{"compound": "Ac3Pb4", "space_group": "No. 63", "method": "r2SCAN+rVV10", "volume per atom [Å³/atom]": 35.5}
{"compound": "Al5GeSe4", "space_group": "No. 157", "method": "r²SCAN", "volume per atom [Å³/atom]": 25.1}
{"compound": "BiOF", "space_group": "Pbcm", "method": "r2SCAN+D4", "volume per atom [Å³/atom]": 14.5, "expt.": "BiOF (P4/nmm): volume = 14.57 Å³/atom (diffraction)"}
{"compound": "AgHg2Nb3O10", "space_group": "P3m1", "method": "HSEsol", "volume per atom [Å³/atom]": 13.1}
{"compound": "K2CaAu3As3", "space_group": "No. 194", "method": "r²SCAN", "volume per atom [Å³/atom]": 25.9}
{"compound": "rhombohedral CsGeBr3", "space_group": "R3m", "method": "HSE06+D3", "volume per atom [Å³/atom]": 34.1}
{"compound": "Rb2Ti4O9", "space_group": "No. 176", "method": "r²SCAN", "volume per atom [Å³/atom]": 15.9}
{"compound": "Ti2CBi2", "space_group": "R-3m", "method": "vdW-DF-cx", "volume per atom [Å³/atom]": 19.6}
{"compound": "AgGeH2SI3", "space_group": "No. 9", "method": "HSE", "volume per atom [Å³/atom]": 32.5}
{"compound": "Ta4Ga2C3", "space_group": "No. 164", "method": "r²SCAN", "volume per atom [Å³/atom]": 13.4}
{"compound": "Hf4CN3", "space_group": "No. 221", "method": "r²SCAN", "volume per atom [Å³/atom]": 11.8}
{"compound": "Sr7Sn23Sb2O32", "space_group": "No. 1", "system": "no spin", "method": "HSE", "volume per atom [Å³/atom]": 19.0}
{"compound": "HfSnS3", "space_group": "No. 11", "method": "HSE06+D3", "volume per atom [Å³/atom]": 23.1, "expt.": "HfSnS3 (Pnma): volume = 23.42 Å³/atom (diffraction)"}
{"compound": "BiMg6RhSn10O30", "space_group": "No. 8", "method": "HSE", "volume per atom [Å³/atom]": 12.9}
{"compound": "half-Heusler HfIrBi", "space_group": "F-43m", "method": "r²SCAN", "volume per atom [Å³/atom]": 22.0}
{"compound": "CoNi2CuGa6", "space_group": "P3m1", "method": "r²SCAN", "volume per atom [Å³/atom]": 13.8}
{"compound": "Ba2PtSi2O7", "space_group": "P-421m", "method": "r2SCAN+rVV10", "volume per atom [Å³/atom]": 15.6}
{"compound": "Ta3Sb5O16", "space_group": "No. 1", "method": "r²SCAN", "volume per atom [Å³/atom]": 13.5}
{"compound": "PaO(BO3)", "space_group": "No. 2", "method": "r²SCAN", "volume per atom [Å³/atom]": 15.0}
{"compound": "NaSc2Ti6Mo2N11", "space_group": "R-3m", "method": "r²SCAN", "volume per atom [Å³/atom]": 10.2}
{"compound": "SrAgAsO4", "space_group": "Cmcm", "method": "r²SCAN", "volume per atom [Å³/atom]": 15.2}
{"compound": "NaHg2InS4", "space_group": "No. 121", "method": "r2SCAN+rVV10", "volume per atom [Å³/atom]": 25.9}
{"compound": "GaAlS3", "space_group": "No. 159", "method": "r2SCAN+rVV10", "volume per atom [Å³/atom]": 20.2}
{"compound": "Sr3ZrSi2O9", "space_group": "P21/c", "method": "r²SCAN", "volume per atom [Å³/atom]": 14.3}
{"compound": "NiRhPb3", "space_group": "No. 62", "method": "r²SCAN", "volume per atom [Å³/atom]": 22.0}
{"compound": "Zr6Co5Bi6", "space_group": "No. 25", "method": "r²SCAN", "volume per atom [Å³/atom]": 20.7}
{"compound": "La8Ga15AsO36", "space_group": "No. 8", "method": "HSE", "volume per atom [Å³/atom]": 13.4}
{"compound": "Hf4Sn2N3", "space_group": "R-3m", "method": "r²SCAN", "volume per atom [Å³/atom]": 16.8}
{"compound": "Pt8Cu4Pb", "space_group": "No. 139", "method": "r²SCAN", "volume per atom [Å³/atom]": 15.2}
{"compound": "LaMgSiO4F", "space_group": "No. 15", "method": "r2SCAN+rVV10", "volume per atom [Å³/atom]": 12.0}
{"compound": "NiAu31Tl15PbSb2As2P28", "space_group": "No. 6", "method": "LDA", "volume per atom [Å³/atom]": 20.6}
{"compound": "LiCaLaWO6", "space_group": "No. 7", "method": "r²SCAN", "volume per atom [Å³/atom]": 12.2}